PW91 predicts that ScBN₂ in P3m1 (remark: doubtful) has an effective mass of electrons of 0.98 mₑ.

SevenNet-l3i5 (machine-learned potential) predicts that PtAgCu₂ in R3m has an E_f of 0.01 eV atom⁻¹.

PET-OMat-S (machine-learned potential) gives CsPbBr₃ (cesium lead tribromide) in Amm2 a volume per atom of 42.1 Å³ per atom. Experimentally, CsPbBr3 (Pnma) has a volume of 39.83 Å³/atom (diffraction).

HSE06@PBE gives ordered Mg₀.₅Zn₀.₅O in P4/mmm a theoretical band gap of 3.26 eV. In experiments on Mg0.5Zn0.5O (alloy), the band gap is 4.5 eV (film).

DFT (PBEsol) gives CoNi₃B₂ in Fmm2 (remark: doubtful: it includes the strain energy of another functional's geometry) an E_f of -0.34 eV atom⁻¹.

revTPSS predicts that Pd₆Si₂Ge in P-62c (remark: doubtful: it includes the strain energy of another functional's geometry) has an E_f of -0.72 eV atom⁻¹.

rVV10 predicts that Pb₂OSe in P-4m2 has an E_f of -0.44 eV atom⁻¹.

DFT (r2SCAN) gives ordered LiTa₀.₅Nb₀.₅O₃ in P4/m a length of lattice vector a of 5.378 Å, a lattice parameter c of 3.917 Å, a crystal density of 5.625 g/cc and an average nearest-neighbor distance of 2.051 Å.

DFT (PBEsol) predicts that Hf₄NbC₅ in I4/mmm has a length of lattice vector a of 3.235 Å, a lattice parameter c of 22.82 Å, a crystal density of 12.06 g/cc and an average nearest-neighbor distance of 2.262 Å.

hybrid DFT (HSE06) gives a sheet of VOBr (+1% biaxial strain in its plane) a highest spin moment of any atom of 1.530 μB.

DFT (PBE) gives HfZr3O8 in P-42m (remark: doubtful: it includes the strain energy of another functional's geometry) an E_f of -3.41 eV atom⁻¹.

DFT (LDA) predicts that h-boron nitride in P6₃/mmc (-3% axial strain in the [1-100] direction) has a theoretical band gap of 3.42 eV. Measurements on unstrained BN (hexagonal, P63/mmc) find a band gap of 6.0 eV.

revPBE predicts that Nb₂HfSi₆ in C222 has a DOS within ~0.2 eV of E_F of 0.236 states/eV per atom.

EAM (force field) gives Fe₂Co₃Ni₃ in P4mm ((001) biaxial strain, ε = +1.5%) an energy relative to the unstrained structure of 1.627 meV atom⁻¹ and a half-trace of the in-plane stress tensor (compression negative) of 1.420 GPa.

WC gives ordered Mg₀.₅Cd₀.₅S in R-3m a theoretical band gap of 1.35 eV.

DFT (PBEsol) gives an ultrathin sheet of GeSb₂SeTe₃ (in-plane ε_xx = ε_yy = +2%) (remark: doubtful) an ionisation energy of 4.72 eV.